{"formula": "C2H6Zn", "sg": "P21/c, monoclinic", "xc": "HSE06+D3", "b [Å]": 6.826, "density [g/cm³]": 1.768, "⟨d_NN⟩ [Å]": 1.187, "conventional unit cell angle β [deg]": 119.4, "minimum distance from Zn to its nearest neighbors [Å]": 1.936, "distance from Zn to its farthest first-shell neighbor [Å]": 1.936, "experimental value": "b = 7.497 Å (single crystal, 150 K, single-crystal X-ray diffraction, on the paper's own axes)"}
{"formula": "tin lead telluride SnPbTe2", "sg": "P4/mmm, tetragonal", "xc": "GGA-PBEsol", "K_0 [GPa]": 47}